DFT results

HfNbCu2 in P-1 | r²SCAN | formation energy from the elements: -0.1 eV/atom
LaVF7 in C2/c | r2SCAN+U+rVV10 | formation energy from the elements: -3.7 eV/atom
AlNbMoO7 in P-3m1 | r2SCAN+rVV10 | formation energy from the elements: -2.5 eV/atom
VMoO5F in Pm | r2SCAN+rVV10 | formation energy from the elements: -2.3 eV/atom
ZrCo4Ge2 in P42/mnm | GGA-PBEsol | formation energy from the elements: -0.4 eV/atom
AuSn2 in Cmce, without spin polarization | r²SCAN | formation energy from the elements: 0.0 eV/atom; vs experiment: AuSn2 (Pbca): formation enthalpy = -42.61 kJ/mol (solution calorimetry)
BaAgCl4 in Cmc21 | r2SCAN+rVV10 | formation energy from the elements: -1.8 eV/atom
SnGeO in P21/m | r2SCAN+rVV10 | formation energy from the elements: -0.9 eV/atom
BaTaO3 in Pm-3m | GGA-PBEsol | formation energy from the elements: -3.0 eV/atom
MgV2Se4 in Cm | r2SCAN+rVV10 | formation energy from the elements: -1.1 eV/atom
Ta2Se5 in P21/m, without spin polarization | r2SCAN+rVV10 | formation energy from the elements: -0.8 eV/atom
Nd2EuVSe6 in Pnn2 | r²SCAN | formation energy from the elements: -1.8 eV/atom
ZrAu2Al2 in I222 | r²SCAN | formation energy from the elements: -0.5 eV/atom
NaLiTi2H2F12 in C2/c | r²SCAN | formation energy from the elements: -3.1 eV/atom
ScNb3Fe8 in P-3m1 | r²SCAN | formation energy from the elements: -0.1 eV/atom
Cu2RuTe3 in Pm | r2SCAN+rVV10 | formation energy from the elements: -0.2 eV/atom
MgTa2N4 in I-42d | B3LYP | formation energy from the elements: -1.2 eV/atom
MnFeGe2 in P6/mmm | r²SCAN | formation energy from the elements: 0.0 eV/atom
SrYPd2Bi3 in P21/m | r²SCAN | formation energy from the elements: -0.8 eV/atom
Ba2GaO3 in P1 | r²SCAN | formation energy from the elements: -2.5 eV/atom
BaAuInO4 in P-1 | r²SCAN | formation energy from the elements: -1.6 eV/atom
Fe7O11 in C2/c | r2SCAN+U | formation energy from the elements: -1.6 eV/atom
W3Ni in P4/nmm | r²SCAN | formation energy from the elements: 0.0 eV/atom
Ag5BiSeS3 in P-1 | r2SCAN+rVV10 | formation energy from the elements: -0.2 eV/atom
NaCu2ScF8 in P4/mcc | r2SCAN+U | formation energy from the elements: -2.9 eV/atom
PdScAlTe5 in P2/m | r2SCAN+rVV10 | formation energy from the elements: -0.6 eV/atom
zirconyl carbonate (ZrO(CO3)) in Pbca | r2SCAN+rVV10 | formation energy from the elements: -2.6 eV/atom
Ba2FeCrO5 in P4/nmm | r2SCAN+U | formation energy from the elements: -2.4 eV/atom
Zn4PF5 in P1 | r2SCAN+rVV10 | formation energy from the elements: -2.0 eV/atom
SrTeF6 in P-1 | r²SCAN | formation energy from the elements: -3.0 eV/atom
Li2BaTe2 in Pnma | r2SCAN+rVV10 | formation energy from the elements: -1.5 eV/atom
Nb2MoO6 in P21/c | r²SCAN | formation energy from the elements: -2.6 eV/atom